Calculated properties

ThAl3 intermetallic (#194) by PBEsol, Reuss's bound at 300 K -> PBEsol Reuss bulk modulus KR at 300 K 87 GPa
Ca2ZnN2 (I4/mmm) by r2SCAN (remark: or more) -> effective electron mass mn* in the direction of largest mass 50 m_0
Li2Hg3 intermetallic (#127) by r2SCAN -> volume per atom 19.7 Å3/atom
CuTeSe (Pmn21) by r2SCAN+rVV10 -> volume per atom 21.8 Å3/atom
Fe2Al intermetallic (#164) by r2SCAN -> theoretical density 6.23 g/cm^3, energy relative to the most stable decomposition products -31 meV atom⁻¹, cohesive energy 4.53 eV per atom, total DOS at the Fermi energy 0.37 per eV per atom
Zn2GeO4 (#121) by r2SCAN -> highest piezoelectric coupling k² for thickness-longitudinal vibration 2.6 %, maximum longitudinal piezoelectric strain coefficient 5.5 pC/N, e33,max 0.52 C/m2, maximum longitudinal piezoelectric voltage coefficient 83.3 mV m/N, hydrostatic piezoelectric strain constant 0.0 pC/N, maximum shear piezoelectric coefficient 13.2 pC/N
Na3Cu3OTe2 (P31m) by r2SCAN -> formation energy per atom -0.64 eV per atom
NaTiO(PO4) (#15) by r2SCAN -> theoretical density 3.36 g/cm^3, cohesive energy 5.72 eV per atom
La2O2(CO3) (#63) by r2SCAN -> total magnetic moment per atom 0.00 μ_B/atom
TaSeS (#186) by r2SCAN (remark: the magnetic order is undecided) -> largest site-resolved magnetic moment 0.34 μ_B, μ0M 0.13 T, abs((N_↑ − N_↓)/(N_↑ + N_↓)) at EF 50 %, ferromagnetic stabilization energy relative to the lowest competing magnetic order 1 meV per magnetic atom
SnSiF6 (#1) by r2SCAN -> volume per atom 13.6 Å3/atom
LiCoNbSe4 (R3m) by PBEsol -> formation energy per atom -0.77 eV per atom
LaScS3 (Cmcm) by DD-r2SCANH with spin-orbit coupling -> DD-r²SCANH direct–fundamental gap difference Eg,dir − Eg 0.58 eV
sodium thorium fluoride (Na2ThF6) (#150) by r2SCAN+rVV10 -> static relative permittivity 14.3
lithium magnesium cadmium arsenide (Li3MgCd2As3) (#119) by r2SCAN+rVV10 -> total magnetic moment per atom 0.00 μ_B/atom
Ti2CP (#194) by r2SCAN -> wavenumber of the lowest optical phonon at the Γ point 157 1/cm, maximum phonon frequency ω_max at the Gamma point (no NAC) 571 1/cm
zinc platinum oxide (Zn2Pt3O8) (#166), temperature: 300 by Boltzmann equation in PET-MAD, on a structure that the potential relaxed and DFT didn't -> ratio of coherences' conductivity κC to total lattice thermal conductivity at 300 K (Boltzmann equation, machine-learned force field) 1 %, relative weight of the four-phonon channel in the scattering of phonons that carry heat, from MLIP-based Boltzmann transport at 300 K 8 %, MFP below which phonons contribute 50% of κ_lat at 300 K (ML potential, BTE) 187.9 nm
rhodium indium tin telluride (Rh3InSnTe2) (#166) by r2SCAN -> volume per atom 20.6 Å3/atom
1T-PdSe2 by LDA -> volume per atom 18.7 Å3/atom; vs experiment: PdSe2 (Pbca): volume = 21.20 Å³/atom (diffraction)
InGeHSe4 (P2) by r2SCAN+rVV10 -> volume per atom 25.1 Å3/atom
RbHSe (#186) by HSE06 -> calculated E_gap 3.68 eV
RbCaI3 (Pnma) by r2SCAN+rVV10, averaged at 300 K -> average effective mass of holes 1.42 m_0
Mg(SCN)2 (#12) by TASK -> calculated E_gap 5.04 eV
actinium silicide (AcSi3) (#194) by phonons alone in r2SCAN, at 300 K -> electron MFP at 300 K from r²SCAN 5.8 nm